HSE06 run on SrTe (space group P6_3/mmc) finished: calculated minimum vertical band gap = 2.907 eV; vs expt.: SrTe (Fm-3m): smallest direct gap = 3.6 eV (optical spectroscopy)
mTASK run on Mg2GeSiP4 (space group I-4), on the lattice of Mg2SnSiP4 finished: calculated minimum vertical band gap = 3.008 eV
PBEsol run on Mg3ZnSe4 (space group R-3m) finished: calculated minimum vertical band gap = 1.234 eV
DSH run on Ra2YSbO6 (space group Fm-3m) finished: calculated minimum vertical band gap = 6.863 eV
HSE06 run on CuGaSiO4 (space group Imma), on the lattice of CuInSiO4 finished: calculated minimum vertical band gap = 1.024 eV
HSE06 run on CaPdF6 (space group Fm-3m) finished: calculated minimum vertical band gap = 4.418 eV
PBEsol run on SrO2 (space group Cmcm), -2% uniaxial strain along [100] finished: calculated minimum vertical band gap = 2.878 eV
HSE06+D3(BJ) run on Sb2S3 (space group P2_1/c), +1.6% biaxial strain in the (010) plane finished: calculated minimum vertical band gap = 2.437 eV; vs expt.: unstrained Sb2S3 (Pnma): smallest direct gap = 1.72 eV (single crystal, optical absorption)